Calculated properties

crystal, symmetry, case, theory, remark, result, experiment
TlPbI2Br, P4/mmm, at 1.5 GPa, BLYP, -, computed direct band gap 1.431 eV, -
Co2PdNi2, R-3m, "+2% equibiaxial strain in (0001), other strain components zero", PBEsol, -, average nearest-neighbor distance 2.471 Å; distance from palladium to the closest atom in its first coordination shell 2.588 Å; longest Pd bond length in the first coordination shell 2.642 Å, -
CoSi, Pmmn, -, PBEsol, -, net magnetic moment μ 0.20 μB/atom, -
ReO3-type WO3, -, -, PBEsol, -, volume 13.8 Å³/atom, WO3 (P21/c): volume 13.24 Å³/atom (diffraction)
BaTiO3, Amm2, "-2.4% biaxial strain in the (001) plane, other dimensions held", PBE0, -, computed direct band gap 4.367 eV, "unstrained BaTiO3 (tetragonal, P4mm): smallest direct gap 3.05 eV (single crystal, 298 K, from k^2 extrapolation, optical absorption edge)"
ordered In0.5Al0.5N, Pmc21, (001)-plane biaxial strain: +1.6%, PBE, -, softest optical mode frequency at q = 0 (negative if unstable) 94.65 1/cm, -
EuCdZnP2, P3m1, (11-20)-plane biaxial strain: -1.5%, PBEsol, -, relative change in the (11-20) interplanar spacing 1.078 %, -
CuMgS2, P-4m2, -, PBE, -, computed band gap E_g 0.00 eV, -
ordered InTe0.5Se0.5, P63mc, -, rSCAN, doubtful: it includes the strain energy of another functional's geometry, formation energy from the elements -0.55 eV per atom, -
TaSi5C6, P3m1, (0001)-plane biaxial strain: +2%, PBE, -, electronic density of states near the Fermi level (within about 0.4 eV) 0.171 states/eV per atom; mean in-plane stress (negative in compression) 9.604 GPa, -
NaCdSb, Pnma, -, r2SCAN, without LO-TO splitting, ω_max(Γ) 159 1/cm, -
RbAsF6, R-3, external pressure of 6 GPa, PBE+D3(BJ), -, volume 13.6 Å³/atom, -
HfWN2, P-6m2, -1.2% uniaxial strain along [0001], PBEsol, -, volume 10.7 Å³/atom, -
Ti4CdAlC2, P-6m2, -1.6% biaxial strain in the (10-10) plane, PBEsol, -, unit cell dimension c 13.78 Å; ρ 5.355 g/cm3; average nearest-neighbor distance 2.283 Å; distance from cadmium to the closest atom in its first coordination shell 2.978 Å; longest Cd bond length in the first coordination shell 3.056 Å; relative change in the (10-10) interplanar spacing 0.774 %, -
rhombohedral perovskite CsGeBr3, -, (0001)-plane biaxial strain: +1%, PET-OMAD-S (machine-learned potential), -, E(ε) − E(0) 0.576 meV atom⁻¹; mean in-plane stress (negative in compression) 0.268 GPa, -
La2NiAlO6, P4/mmm, -, PBE, -, net magnetic moment μ 0.03 μB/atom, -
CoNiSi2, Pmn21, -, GFN1-xTB (tight binding), -, volume 12.8 Å³/atom, -
Ru3AuAlB7, Pm, -, PET-MAD-S 1.6 (machine-learned potential), -, formation energy from the elements -0.04 eV per atom, -
ordered Zr0.5Hf0.5O2, P-4m2, -, PET-MAD-S 1.6 (machine-learned potential), -, volume 11.2 Å³/atom, -
Ru2Ni2CuAl5, P2/m, -2.4% uniaxial strain along [001], PBEsol, -, volume 12.5 Å³/atom, -
Cd3Sn5O8, P4mm, -, HSEsol, -, computed direct band gap 0.597 eV, -
ordered GeHf0.5Ti0.5O3, I4mm, -, PBEsol, -, ρ 6.063 g/cm3; average nearest-neighbor distance 1.955 Å; cell parameter a 5.438 Å; average nearest-neighbor distance at the 8-coordinate Ge site 2.542 Å, -
Na2PtH4, I4/mmm, "+3% equibiaxial strain in (100), other strain components zero", PET-OMAD-S (machine-learned potential), -, E(ε) − E(0) 3.965 meV atom⁻¹; mean in-plane stress (negative in compression) 1.529 GPa, -
ordered Si0.5Ge0.5, Cm, (001)-plane biaxial strain: +1.2%, SevenNet-0 (machine-learned potential), -, E(ε) − E(0) 2.270 meV atom⁻¹; mean in-plane stress (negative in compression) 1.364 GPa, -